Calculated properties

Compound  Space group  System  Functional  Result  lab value
(100) monoclinic NbNiO4 surface  C2/m  film thickness 11.4 Å  HSE06  calculated band gap 0.00 eV  -
cubic Ga2Hf6N  Fm-3m  -  rMS-RPBEl  ΔE_f -0.55 eV atom⁻¹  -
orthorhombic P  Amm2  neutral V_P (site 4 of 4), 24-site supercell  HSE06+D3(BJ)  calculated largest energy gap near the Fermi level 0.686 eV; calculated energy separation between the highest filled and lowest empty states 0.611 eV; total magnetic moment per cell 1 Bohr magnetons; largest on-site spin moment 0.287 Bohr magnetons  undoped P (orthorhombic layered black phosphorus, Cmce): band gap = 0.3 eV (electrical measurements)
monoclinic ordered MoSe0.5Te1.5  C2/m  nanosheet, 2-layer  rMS-RPBEl  ionization potential (IP) 4.99 eV  -
damiaoite (In2Pt)  -  Cd_Pt, 25% Cd doping  HSE06  N(E) within ~0.4 eV of E_F 0.297 states/eV per atom  -
(11-20) rhombohedral ZnAgMgSr surface  R3m  film thickness 7.0 Å  PBEsol  WF 3.33 eV  -
(010) orthorhombic AlScGe surface  Cmcm  film thickness 19.6 Å  MVS  WF 2.90 eV  -
Pt4YGe  -  thin film exposing the (001) face, ~14 Å thick, indexed on the ordered crystal's axes, outermost Y replaced by Sc  HISS  calculated band gap 0.00 eV  -